DFT results

| Compound | Symmetry | experiment | Theory | Remark | Result |
|---|---|---|---|---|---|
| Co2MoSi3 | P-4m2 | - | HSE06 | - | second-order elastic constant C$_{44}$ 104.6 GPa; Voigt-Reuss-Hill Poisson ratio ν$_{VRH}$ 0.277; isotropic aggregate V$_P$ 7.685 km s⁻¹; shear sound speed (polycrystalline) 4.271 km s⁻¹; Debye temperature (elastic) 599.9 K |
| SrRhP | P-6m2 | - | MACE-MPA-0 (machine-learned potential) | - | second-order elastic constant C$_{44}$ 31.88 GPa; Voigt-Reuss-Hill Poisson ratio ν$_{VRH}$ 0.336; isotropic aggregate V$_P$ 4.827 km s⁻¹; shear sound speed (polycrystalline) 2.400 km s⁻¹; Debye temperature (elastic) 287.5 K |
| Au8 Hf1 Zr1 | P4/m, #83 | - | PET-OMat-S (machine-learned potential) | - | second-order elastic constant C$_{44}$ 51.20 GPa; Voigt-Reuss-Hill Poisson ratio ν$_{VRH}$ 0.386; isotropic aggregate V$_P$ 3.386 km s⁻¹; shear sound speed (polycrystalline) 1.460 km s⁻¹; Debye temperature (elastic) 186.5 K |
| Al6 Fe1 Ga2 | P$\bar{6}$2m, #189 | - | PET-OMat-S (machine-learned potential) | - | second-order elastic constant C$_{44}$ 21.93 GPa; Voigt-Reuss-Hill Poisson ratio ν$_{VRH}$ 0.335; isotropic aggregate V$_P$ 5.441 km s⁻¹; shear sound speed (polycrystalline) 2.713 km s⁻¹; Debye temperature (elastic) 360.1 K |
| Au1 Cu1 In2 Te4 | I$\bar{4}$2m, #121 | - | PET-OMat-S (machine-learned potential) | - | second-order elastic constant C$_{44}$ 23.16 GPa; Voigt-Reuss-Hill Poisson ratio ν$_{VRH}$ 0.330; isotropic aggregate V$_P$ 3.164 km s⁻¹; shear sound speed (polycrystalline) 1.594 km s⁻¹; Debye temperature (elastic) 166.3 K |
| B1 In1 P1 Sb1 | R3m, #160 | - | SevenNet-0 (machine-learned potential) | doubtful: it relaxed to a cell whose proportions differ from the given one's by over 8% | second-order elastic constant C$_{44}$ 4.69 GPa; Voigt-Reuss-Hill Poisson ratio ν$_{VRH}$ 0.405; isotropic aggregate V$_P$ 3.161 km s⁻¹; shear sound speed (polycrystalline) 1.262 km s⁻¹; Debye temperature (elastic) 152.9 K |
| WC-type NbN | - | NbN (hexagonal epsilon-NbN, P63/mmc): Poisson's ratio 0.272 (ceramic, 300 K, ultrasonic interferometry), longitudinal speed of sound 8.77 km/s (ceramic, 300 K, ultrasonic interferometry), transverse speed of sound 4.91 km/s (ceramic, 300 K, ultrasonic interferometry); NbN (phase not stated): Debye temperature 309 K | PET-OMAD-S (machine-learned potential) | - | second-order elastic constant C$_{44}$ 183.9 GPa; Voigt-Reuss-Hill Poisson ratio ν$_{VRH}$ 0.239; isotropic aggregate V$_P$ 8.088 km s⁻¹; shear sound speed (polycrystalline) 4.739 km s⁻¹; Debye temperature (elastic) 710.6 K |
| C4 Si2 Ta1 Ti5 | P3m1, #156 | - | SevenNet-l3i5 (machine-learned potential) | - | second-order elastic constant C$_{44}$ 113.9 GPa; Voigt-Reuss-Hill Poisson ratio ν$_{VRH}$ 0.264; isotropic aggregate V$_P$ 7.424 km s⁻¹; shear sound speed (polycrystalline) 4.206 km s⁻¹; Debye temperature (elastic) 604.1 K |
| As1 F6 In1 V1 | P3, #143 | - | PBEsol | - | second-order elastic constant C$_{44}$ 2.90 GPa; maximum atom-resolved spin moment 2.260 Bohr magnetons; Voigt-Reuss-Hill Poisson ratio ν$_{VRH}$ 0.283; isotropic aggregate V$_P$ 2.361 km s⁻¹; shear sound speed (polycrystalline) 1.298 km s⁻¹; Debye temperature (elastic) 162.5 K |
| InAl3AsSb3 | P3m1 | - | PBEsol | - | second-order elastic constant C$_{44}$ 21.46 GPa; Voigt-Reuss-Hill Poisson ratio ν$_{VRH}$ 0.291; Vickers hardness predicted by an empirical model 3.894 GPa; isotropic aggregate V$_P$ 4.370 km s⁻¹; shear sound speed (polycrystalline) 2.372 km s⁻¹; Debye temperature (elastic) 257.1 K |
| In1 Rb2 Sr1 | P4/mmm, #123 | - | PET-OMat-S (machine-learned potential) | - | second-order elastic constant C$_{44}$ 6.53 GPa; Voigt-Reuss-Hill Poisson ratio ν$_{VRH}$ 0.258; isotropic aggregate V$_P$ 2.145 km s⁻¹; shear sound speed (polycrystalline) 1.226 km s⁻¹; Debye temperature (elastic) 105.8 K |
| Hf8 Pd1 | I4/mmm, #139 | - | MACE-MPA-0 (machine-learned potential) | - | second-order elastic constant C$_{44}$ 45.63 GPa; Voigt-Reuss-Hill Poisson ratio ν$_{VRH}$ 0.415; isotropic aggregate V$_P$ 3.281 km s⁻¹; shear sound speed (polycrystalline) 1.248 km s⁻¹; Debye temperature (elastic) 151.9 K |